Ga3AsSb2 [Imm2], (100) surface, 6.4 Å film | hybrid DFT (HSE06) | valence band maximum below the vacuum level 5.12 eV
InGaSe₂ (indium gallium selenide) [P3̄m1], 2D sheet, 3 layers | PBE+D3(BJ) (remark: doubtful) | valence band maximum below the vacuum level 5.53 eV
(110)-oriented alpha-lithium oxide surface, 11.5 Å film | DFT-PBE | valence band maximum below the vacuum level 4.87 eV
Ge2SSe [Pmc21], sheet, 2 layers | DFT (LDA) (remark: doubtful) | valence band maximum below the vacuum level 4.81 eV [lab value: Ge2SSe (alloy, Pnma): ionisation energy 5.6 eV (XPS)]
NaYF₄ (sodium yttrium fluoride) [R3̄m], (112̄0)-oriented surface, 7.7 Å film | DFT (r2SCAN) | valence band maximum below the vacuum level 7.82 eV
tetragonal silver iodide, 2D sheet, 3 layers | PBE+D4 | valence band maximum below the vacuum level 5.44 eV
Mg₃ZnO₄ (magnesium zinc oxide) [R3̄m], (112̄0)-oriented surface, 4.5 Å film | vdW-DF-C09 | valence band maximum below the vacuum level 4.02 eV
HfSSe [P3m1], sheet, 2 layers | HSE06@PBE | valence band maximum below the vacuum level 6.13 eV
Hg2Zn3S5 [R3m], (11-20) surface, 7.8 Å film | rev-vdW-DF2 | valence band maximum below the vacuum level 6.00 eV
rhombohedral antimony triiodide, 2D sheet, 1 layer | r2SCAN+D3(BJ) | valence band maximum below the vacuum level 6.31 eV
WTe2 [R3m], sheet, 4 layers | PBE0@PBE (remark: doubtful) | valence band maximum below the vacuum level 5.22 eV
Cl1 Cu1 Te2, 2D sheet | PBE+D3 | valence band maximum below the vacuum level 5.05 eV
(101̄0)-oriented 4H-silicon carbide surface, 10.7 Å film, hydrogen-capped | HSE06@PBE | valence band maximum below the vacuum level 5.61 eV
(001)-oriented tetragonal rutile tin dioxide surface, 9.7 Å film | DFT-PBE | valence band maximum below the vacuum level 6.54 eV [lab value: SnO2 (P42/mnm): ionisation energy 8.6 eV]
(112̄0)-oriented S1 Te1 Zn2 surface [P3m1], 4.0 Å film | HSE06@PBE | valence band maximum below the vacuum level 6.51 eV
(111)-oriented antifluorite potassium telluride surface, 4.8 Å film | HSE06@PBE | valence band maximum below the vacuum level 3.91 eV
K₄ZnAs₂ (potassium zinc arsenide) [R3̄m], (112̄0)-oriented surface, 5.7 Å film | PBEsol+D3(BJ) | valence band maximum below the vacuum level 1.59 eV
(010)-oriented O4 Si1 Sn1 surface [Cmmm], 9.7 Å film | DFT-PBEsol | valence band maximum below the vacuum level 7.01 eV
CaCdF4 [C2/m], (100) surface, 6.2 Å film | PBEsol+D3 | valence band maximum below the vacuum level 7.82 eV
HfTiSe4 [P21/m], (010) surface, 7.7 Å film | DFT (r2SCAN) | valence band maximum below the vacuum level 6.25 eV
ScAl₅N₆ (scandium aluminum nitride) [C2/m], (010)-oriented surface, 13.2 Å film | DFT-PBEsol | valence band maximum below the vacuum level 4.69 eV
C [Fd-3m], (111) surface, 16.4 Å film, hydrogen-capped | hybrid DFT (HSE06) | valence band maximum below the vacuum level 4.10 eV
InAl4P3As2 [Cm], (010) surface, 4.0 Å film | DFT-PBE | valence band maximum below the vacuum level 5.72 eV
PbSn₃O₄ (lead tin oxide) [Amm2], 2D sheet, 1 layer | r2SCAN+rVV10 (remark: doubtful) | valence band maximum below the vacuum level 5.64 eV